Simulation summary

copper aluminum ditelluride [No. 156], -3% biaxial strain in the (0001) plane, other dimensions held by PET-OMAD-S (machine-learned potential) => lowest Γ-point phonon frequency excluding acoustic modes (imaginary reported as negative) 28.68 cm-1
B2 nickel monoaluminide by PBE => average volume per atom 12 Å³/atom [experimental value: volume = 11.96 Å³/atom (diffraction)]
ordered Cd₀.₅Zn₀.₅O [No. 156], +2.25% biaxial strain in the (0001) plane by PBE => lattice strain Δd/d_0 of the (0001) planes -2.171 %
Ni₂CoRu [No. 216] by PBEsol => density 10.05 g cm⁻³, mean nearest-neighbor separation 2.460 angstrom, a-axis length 5.681 angstrom, mean bond length between the Ru site and its 8 nearest neighbours 2.460 angstrom
Pb₅C₃Ge₂ [No. 119], at 3 GPa by PBE => density of states N(E) averaged over approximately E_F ± 0.2 eV 0.321 states/eV per atom
PbCrO₄ [No. 65], -0.5% biaxial strain in the (001) plane by PBEsol => a-axis length 6.642 angstrom, unit-cell edge length b 6.688 angstrom, c 3.146 angstrom, density 7.679 g cm⁻³, mean nearest-neighbor separation 1.944 angstrom, minimum distance from Pb to its nearest neighbors 2.135 angstrom [experimental value: unstrained PbCrO4 (monoclinic, P21/c): density = 6.12 g/cm³ (288 K)]
CaCdAsBr [Pmm2], at 1 GPa by r2SCAN (remark: doubtful) => harmonic average of the effective mass of holes over crystal directions 1.971 m_0
Ni₃Pd₂PtFe₂ [No. 25] by PBEsol => a-axis length 3.633 angstrom, unit-cell edge length b 3.698 angstrom, c 7.407 angstrom, density 11.61 g cm⁻³, mean nearest-neighbor separation 2.552 angstrom
In2Ga2AlN5 [R3m] by LDA (remark: doubtful) => harmonic average of the effective mass of holes over crystal directions 0.651 m_0
ordered W₀.₅Mo₀.₅Te₂ [No. 187], at 3 GPa by GW (G₀W₀@PBE) => calculated E_g^dir 1.276 eV
CuAu-ordered Ga2PAs [P-4m2] by LDA (remark: without LO-TO splitting) => highest phonon wavenumber at q = 0 (without LO–TO splitting) 353 cm-1
BAlSb₂ [No. 156] by PBEsol => density 5.037 g cm⁻³, mean nearest-neighbor separation 2.382 angstrom, a-axis length 3.969 angstrom, c 6.797 angstrom, mean bond length between the B site and its 4 nearest neighbours 2.368 angstrom
ordered Mg₀.₂₅Zn₀.₇₅O [No. 156], -0.8% biaxial strain in the (0001) plane by PBEsol+D3 => electron effective mass 0.21 m_0
Ni₂CN [No. 123] by PBE (remark: without LO-TO splitting) => highest phonon wavenumber at q = 0 (without LO–TO splitting) 228 cm-1
In₃YO₆ [No. 146] by LDA => electron effective mass 0.25 m_0
cubic SbK₃ [No. 225] by r2SCAN (remark: without LO-TO splitting) => highest phonon wavenumber at q = 0 (without LO–TO splitting) 118 cm-1
ordered Hf₀.₅Zr₀.₂₅Ti₀.₂₅O₂ [No. 111], -1.2% biaxial strain in the (001) plane by r2SCAN => average in-plane normal stress (+ tensile, − compressive) -5.925 GPa
ordered ZnIn₀.₅Al₁.₅O₄ [No. 8] by PBEsol => density 4.846 g cm⁻³, mean nearest-neighbor separation 1.887 angstrom, a-axis length 17.17 angstrom, unit-cell edge length b 2.996 angstrom, c 6.068 angstrom, cell angle beta (conventional cell) 93.55 deg
SrBa₂O₃ [No. 164] by PBE => a-axis length 3.871 angstrom, c 9.515 angstrom, density 5.518 g cm⁻³, mean nearest-neighbor separation 2.723 angstrom, minimum distance from O to its nearest neighbors 2.668 angstrom, distance from oxygen to the furthest atom in its first coordination sphere 2.778 angstrom
SnZn2O3 [I-4m2] by MACE-MPA-0 (machine-learned potential) => E_f -1.3 eV/atom
AlB4N4P [R3m], +1.5% biaxial strain in the (0001) plane, other dimensions held by GFN1-xTB (tight binding) => strain energy 5.813 meV per atom, average in-plane normal stress (+ tensile, − compressive) 7.449 GPa
Al₂ZnS₂Se₂ [No. 35] by PBE (remark: doubtful) => harmonic average of the effective mass of holes over crystal directions 0.690 m_0
LiMgAuSn [F-43m] by PET-OMat-S (machine-learned potential) => E_f -0.4 eV/atom
Mg14SiBi [Amm2] by SevenNet-l3i5 (machine-learned potential) => average volume per atom 23 Å³/atom